- TlCa7Ag16Se16 in P-3m1: r²SCANh maximum local magnetic moment 0.09 Bohr magnetons, magnetization 0.01 T
- Pb₂CdRuO₆ in No. 12: r²SCAN maximum local magnetic moment 1.18 Bohr magnetons, magnetization 0.17 T, magnitude of the spin polarisation P at the Fermi energy 99 %, lowest energy among non-FM spin configurations, referenced to FM 11 meV per magnetic atom
- Fe₇Ga₃ in No. 12: r²SCAN maximum local magnetic moment 2.72 Bohr magnetons, magnetization 1.67 T, magnitude of the spin polarisation P at the Fermi energy 20 %, lowest energy among non-FM spin configurations, referenced to FM 46 meV per magnetic atom
- Bi₁₁NiF₃₆ in No. 5: GGA-PBEsol maximum local magnetic moment 1.90 Bohr magnetons, magnetization 0.00 T, lowest energy among non-FM spin configurations, referenced to FM -3 meV per magnetic atom
- AlTi₇F₂₄ in No. 2: r²SCAN+U maximum local magnetic moment 0.72 Bohr magnetons, magnetization 0.19 T, lowest energy among non-FM spin configurations, referenced to FM 2 meV per magnetic atom
- Na₄Ni₅O₁₀ in No. 2: r²SCAN+U+rVV10 (remark: the magnetic order is undecided) maximum local magnetic moment 1.66 Bohr magnetons, magnetization 0.00 T, lowest energy among non-FM spin configurations, referenced to FM -3 meV per magnetic atom
- Sc32MgSb31 in Im-3m: r²SCAN maximum local magnetic moment 0.29 Bohr magnetons, magnetization 0.08 T, magnitude of the spin polarisation P at the Fermi energy 48 %, lowest energy among non-FM spin configurations, referenced to FM 9 meV per magnetic atom
- YFe2Al in R-3m: r²SCAN maximum local magnetic moment 2.50 Bohr magnetons, magnetization 0.00 T, magnitude of the spin polarisation P at the Fermi energy 0.00 %, lowest energy among non-FM spin configurations, referenced to FM -32 meV per magnetic atom
- YCrO₃ (yttrium chromite) in No. 62: r²SCAN+U+rVV10 maximum local magnetic moment 2.36 Bohr magnetons, magnetization 0.00 T, lowest energy among non-FM spin configurations, referenced to FM -27 meV per magnetic atom [experiment: ordered moment 2.45 μB (orthorhombic perovskite, for Cr, 12 K, neutron powder diffraction)]
- Sc₂MnNi₃ in No. 194: r²SCAN maximum local magnetic moment 3.32 Bohr magnetons, magnetization 0.49 T, magnitude of the spin polarisation P at the Fermi energy 20 %, lowest energy among non-FM spin configurations, referenced to FM 86 meV per magnetic atom
- LuVO₃ in No. 62: r²SCAN+U maximum local magnetic moment 1.52 Bohr magnetons, magnetization 0.43 T, lowest energy among non-FM spin configurations, referenced to FM 5 meV per magnetic atom [experiment: ordered moment 1.18 μB (distorted perovskite, for V, 4.2 K, neutron diffraction)]
- La₆CoPd₂ in No. 14: r²SCAN (remark: the magnetic order is undecided) maximum local magnetic moment 0.13 Bohr magnetons, magnetization 0.05 T, magnitude of the spin polarisation P at the Fermi energy 11 %
- Ni₃CuGa in No. 62: r²SCAN (remark: the magnetic order is undecided) maximum local magnetic moment 0.20 Bohr magnetons, magnetization 0.08 T, magnitude of the spin polarisation P at the Fermi energy 41 %, lowest energy among non-FM spin configurations, referenced to FM 1 meV per magnetic atom
- La₂NiCoO₆ in No. 148: HSE06 maximum local magnetic moment 1.63 Bohr magnetons, magnetization 0.31 T, lowest energy among non-FM spin configurations, referenced to FM 14 meV per magnetic atom
- Hf2Ta2VAlC4 in P63/mmc: r²SCAN maximum local magnetic moment 0.65 Bohr magnetons, magnetization 0.00 T, magnitude of the spin polarisation P at the Fermi energy 0.00 %, lowest energy among non-FM spin configurations, referenced to FM -21 meV per magnetic atom
- CoNi₄₇Ge₁₆ in No. 139: r²SCAN maximum local magnetic moment 1.39 Bohr magnetons, magnetization 0.00 T, magnitude of the spin polarisation P at the Fermi energy 0.00 %, lowest energy among non-FM spin configurations, referenced to FM -6 meV per magnetic atom
- RhSn₁₁O₂₄ in No. 47: r²SCAN maximum local magnetic moment 0.54 Bohr magnetons, magnetization 0.00 T, lowest energy among non-FM spin configurations, referenced to FM -2 meV per magnetic atom
- Mn₂Pt₅Al in No. 65: r²SCAN maximum local magnetic moment 4.09 Bohr magnetons, magnetization 0.91 T, magnitude of the spin polarisation P at the Fermi energy 37 %, lowest energy among non-FM spin configurations, referenced to FM 13 meV per magnetic atom
- Ti₅RhSb₂ in No. 140: r²SCAN+rVV10 (remark: the magnetic order is undecided) maximum local magnetic moment 0.46 Bohr magnetons, magnetization 0.00 T, magnitude of the spin polarisation P at the Fermi energy 0.00 %, lowest energy among non-FM spin configurations, referenced to FM -4 meV per magnetic atom
- YMn2B6 in Immm: r²SCAN maximum local magnetic moment 1.94 Bohr magnetons, magnetization 0.00 T, magnitude of the spin polarisation P at the Fermi energy 0.00 %, lowest energy among non-FM spin configurations, referenced to FM -134 meV per magnetic atom
- GdCu₄Au in No. 216: r²SCAN (remark: the magnetic order is undecided) maximum local magnetic moment 7.06 Bohr magnetons, magnetization 0.95 T, magnitude of the spin polarisation P at the Fermi energy 29 %, lowest energy among non-FM spin configurations, referenced to FM 0.0 meV per magnetic atom
- Mg₃₆TcIr₁₇ in No. 123: r²SCAN maximum local magnetic moment 2.00 Bohr magnetons, magnetization 0.00 T, magnitude of the spin polarisation P at the Fermi energy 0.00 %, lowest energy among non-FM spin configurations, referenced to FM -14 meV per magnetic atom
- FePd₂Pt₅ in No. 139: r²SCAN maximum local magnetic moment 3.57 Bohr magnetons, magnetization 0.58 T, magnitude of the spin polarisation P at the Fermi energy 8 %, lowest energy among non-FM spin configurations, referenced to FM 13 meV per magnetic atom
- MnMo₇S₁₆ in No. 38: r²SCAN+rVV10 (remark: the magnetic order is undecided) maximum local magnetic moment 1.82 Bohr magnetons, magnetization 0.03 T, lowest energy among non-FM spin configurations, referenced to FM 0.0 meV per magnetic atom
- Sc₇SbSe₅ in No. 63: r²SCAN+rVV10 (remark: the magnetic order is undecided) maximum local magnetic moment 0.15 Bohr magnetons, magnetization 0.04 T, magnitude of the spin polarisation P at the Fermi energy 14 %, lowest energy among non-FM spin configurations, referenced to FM 1 meV per magnetic atom
- TaCo₄Ni₁₅ in No. 123: r²SCAN (remark: the magnetic order is undecided) maximum local magnetic moment 2.13 Bohr magnetons, magnetization 0.00 T, magnitude of the spin polarisation P at the Fermi energy 0.00 %, lowest energy among non-FM spin configurations, referenced to FM -2 meV per magnetic atom
- Ca₃NiTi₈F₄₀ in No. 8: PBE0 (remark: the magnetic order is undecided) maximum local magnetic moment 1.78 Bohr magnetons, magnetization 0.03 T
- Ti₂Mn₄Al₃ in No. 164: r²SCAN maximum local magnetic moment 3.11 Bohr magnetons, magnetization 0.00 T, magnitude of the spin polarisation P at the Fermi energy 0.00 %
- Hf2TaMn3 in P4/mmm: r²SCAN (remark: the magnetic order is undecided) maximum local magnetic moment 2.91 Bohr magnetons, magnetization 0.26 T, magnitude of the spin polarisation P at the Fermi energy 60 %, lowest energy among non-FM spin configurations, referenced to FM 2 meV per magnetic atom
- CoNiGe in P63/mmc: r²SCAN maximum local magnetic moment 1.08 Bohr magnetons, magnetization 0.00 T, magnitude of the spin polarisation P at the Fermi energy 0.00 %, lowest energy among non-FM spin configurations, referenced to FM -24 meV per magnetic atom
- NbIn₃₁Sb₃₂ in No. 215: r²SCAN+rVV10 maximum local magnetic moment 1.29 Bohr magnetons, magnetization 0.00 T, lowest energy among non-FM spin configurations, referenced to FM -3 meV per magnetic atom
- Bi3Ta12MoO36 in P1: r²SCAN (remark: the magnetic order is undecided) maximum local magnetic moment 1.59 Bohr magnetons, magnetization 0.05 T, lowest energy among non-FM spin configurations, referenced to FM 0.0 meV per magnetic atom